Simulation summary

1. C15 ZrV$_2$ in Fd$\bar{3}$m, point defect Mn$_{V}$, 1/16 substitution: DFT-PBEsol ΔE$_{sub}$ -1.0 eV
2. AgAl in R$\bar{3}$m, (11$\bar{2}$0) surface plane, 5.8 Å thin film: DFT-PBEsol density of states within about 0.2 eV of the Fermi energy 0.320 states/eV per atom
3. MgZn$_2$O$_3$ in Imm2, (010) surface plane, 14.7 Å thin film: DFT-PBE conduction band minimum below the vacuum level 4.5 eV
4. PbGe in F$\bar{4}$3m: vdW-DF-C09 density of states within about 0.4 eV of the Fermi energy 0.172 states/eV per atom
5. FeBC in P63mc, (10-10) surface, 7.1 Å film: DFT (LDA) E$_{vac}$ − E$_F$ 4.6 eV
6. gamma-aluminum hydride, (010) surface plane, 7.3 Å thin film: DFT-PBE (remark: doubtful: the cells may differ in a second way, such as a distortion that only some of them made, so their differences needn't come from the stated change) E$_{vac}$ − E$_{VBM}$ 7.1 eV
7. orthorhombic nickel germanide, (100) surface plane, 5.3 Å thin film: PW91 density of states within about 0.2 eV of the Fermi energy 0.624 states/eV per atom
8. PdAu in R$\bar{3}$m, (11$\bar{2}$0) surface plane, 8.6 Å thin film: DFT-PBE E$_{vac}$ − E$_F$ 5.1 eV
9. Ga$_5$N$_2$SbAs$_2$ in P1: MACE-MPA-0 (machine-learned potential) v$_t$ (polycrystal) 2.269 km/s, elastic Debye temperature θ$_D$ 281.8 K
10. WSiC$_2$ in P3m1, point defect Li$_{i}^{×}$, periodic cell with 32 atoms: vdW-DF-cx density of states within about 0.4 eV of the Fermi energy 0.324 states/eV per atom
11. NbCo$_2$Al in P4/mmm, point defect Vac$_{Nb}^{×}$, 32-atom supercell, elemental reference states: DFT-PBEsol formation energy E$_f$ 2.4 eV
12. BN in P-6m2, sheet, 2 layers: hybrid DFT (HSE06) calculated energy band gap 5.7 eV [experiment: BN (P-6m2): optical gap = 5.83 eV (film, 1 layer, UV-vis absorption)]
13. hcp iridium, point defect Vac$_{Ir}^{×}$, periodic cell with 36 atoms: DFT (r2SCAN) density of states within about 0.4 eV of the Fermi energy 1.167 states/eV per atom
14. LiSr$_2$CoN$_2$ in P4$_2$/mnm, point defect Vac$_{N}^{×}$, periodic cell with 24 atoms: DFT (LDA) net magnetic moment of the simulation cell (spin only) 7 Bohr magnetons, largest local spin magnetic moment μ$_{spin}$ 1.475 Bohr magnetons
15. Fe$_2$Ni$_3$, film with its surfaces parallel to the (100) planes, ≈7-Å-thick layer, film plane {211} in the underlying cubic frame: DFT-PBE net magnetic moment μ 1.5 μB/atom
16. ZrTiNbN$_3$ in Imm2: DFT (r2SCAN) a 3.114 angstrom, unit-cell edge length b 4.421 angstrom, lattice parameter c 9.428 angstrom